{"formula": "ordered Hf0.5Ti0.5Si2", "sg": "P2_1/m, No. 11", "xc": "PET-MAD-S 1.6 (machine-learned potential)", "atomic volume [Å^3/atom]": 15.2}
{"formula": "Co3NiO6", "sg": "R3, No. 146", "xc": "PBE", "magnetic moment [μ_B/atom]": 0.10}
{"formula": "TaAsBr", "sg": "R3m, No. 160", "xc": "PET-MAD-S 1.6 (machine-learned potential)", "remark": "doubtful: it includes the strain energy of another functional's geometry", "E_form [eV atom⁻¹]": -0.52}
{"formula": "epsilon-iron monosilicide", "case": "(001) facet, 8.8 Å thick film", "xc": "optB88-vdW", "remark": "doubtful", "work function φ [eV]": 4.80}
{"formula": "ordered In0.25Ga0.75Se", "sg": "Cm, No. 8", "case": "2D sheet, 2-layer", "xc": "r2SCAN+rVV10", "remark": "doubtful", "ionization energy [eV]": 5.67}
{"formula": "In2NP", "sg": "P3m1, No. 156", "xc": "PBE+D3(BJ)", "remark": "doubtful: it includes the strain energy of another functional's geometry", "E_form [eV atom⁻¹]": 0.10}
{"formula": "Co2Cu", "sg": "C2/m", "xc": "PBEsol", "magnetic moment [μ_B/atom]": 1.07}
{"formula": "CuPt-ordered In0.5Ga0.5As", "case": "(11-20) facet, 8.4 Å thick film", "xc": "PBE", "electron affinity [eV]": 4.01}
{"formula": "zirconium germanate", "sg": "Cmmm, No. 65", "xc": "rigid-ion Morse (force field)", "atomic volume [Å^3/atom]": 11.1, "measured": "ZrGeO4 (I41/a): volume = 10.41 Å³/atom (diffraction)"}
{"formula": "ordered Ga0.5In1.5O3", "sg": "R3, No. 146", "xc": "PBEsol", "atomic volume [Å^3/atom]": 11.9}
{"formula": "Na2CdSi", "sg": "F-43m, No. 216", "case": "(110) facet, 4.9 Å thick film", "xc": "PBEsol", "remark": "doubtful", "DOS within ~0.2 eV of EF [states/eV per atom]": 0.103}
{"formula": "NaCl-type terbium monoselenide", "xc": "PBEsol", "E_form [eV atom⁻¹]": -1.94}
{"formula": "MgIn3", "sg": "I4/mmm", "case": "(100) surface, 6.9 Å film", "xc": "PBE", "⟨dNN⟩ [Å]": 3.235, "vertical distance between the film's topmost and bottommost nuclei [Å]": 5.068, "closest atom–atom distance [Å]": 3.083}
{"formula": "TiTaGe2Si2", "sg": "F222, No. 22", "case": "(110) facet, 8.5 Å thick film", "xc": "r2SCAN", "E_surf [J m⁻²]": 2.18}
{"formula": "vanadium disilicide", "case": "film with its surfaces parallel to the (0001) planes, thickness ~11 Å, Mo replacing the outermost V atoms", "xc": "PBEsol", "remark": "doubtful", "work function φ [eV]": 4.34}
{"formula": "PbZrBr6", "sg": "P312", "case": "sheet, 3 layers", "xc": "LDA", "ionization energy [eV]": 7.11}
{"formula": "Ti3N2", "sg": "R-3c", "xc": "PBEsol", "atomic volume [Å^3/atom]": 11.0}
{"formula": "ordered Zr0.5Ti0.5Si2", "sg": "Amm2, No. 38", "case": "(010) facet, 9.0 Å thick film", "xc": "MACE-MPA-0 (machine-learned potential)", "E_surf [J m⁻²]": 1.99}
{"formula": "ordered InSe0.5S0.5", "sg": "R3m, No. 160", "case": "tellurium replacing selenium (Te_{Se}), 1 in every 7 substituted", "xc": "PBE+D3(BJ)", "substitution energy E_sub [eV]": 0.57}
{"formula": "indium arsenide", "case": "film with its surfaces parallel to the (110) planes, ~9 Å thick", "xc": "PBEsol", "unit-cell edge length a [Å]": 4.307, "unit cell dimension b [Å]": 6.092, "⟨dNN⟩ [Å]": 2.620, "height difference Δz between the highest and lowest atoms [Å]": 7.025}
{"formula": "Ge2PBr", "sg": "Pmn21", "case": "sheet, 1 layer", "xc": "rev-vdW-DF2", "energy of cleavage [J m⁻²]": 0.28}
{"formula": "PbSrNb2O6", "sg": "I-42m, No. 121", "case": "(100) facet, 8.6 Å thick film", "xc": "r2SCAN", "DOS within ~0.2 eV of EF [states/eV per atom]": 0.248}
{"formula": "bismuth telluroiodide", "sg": "P3m1, No. 156", "case": "2D sheet, 1-layer", "xc": "r2SCAN+D3(BJ)", "⟨dNN⟩ [Å]": 3.118, "height difference Δz between the highest and lowest atoms [Å]": 3.785, "unit-cell edge length a [Å]": 4.365}
{"formula": "rutile (titanium dioxide)", "case": "(001) facet, 8.8 Å thick film", "xc": "PBEsol", "ionization energy [eV]": 6.33, "measured": "ionisation energy = 7.57 eV (single crystal, (001) face, UPS work function plus XPS valence-band edge)"}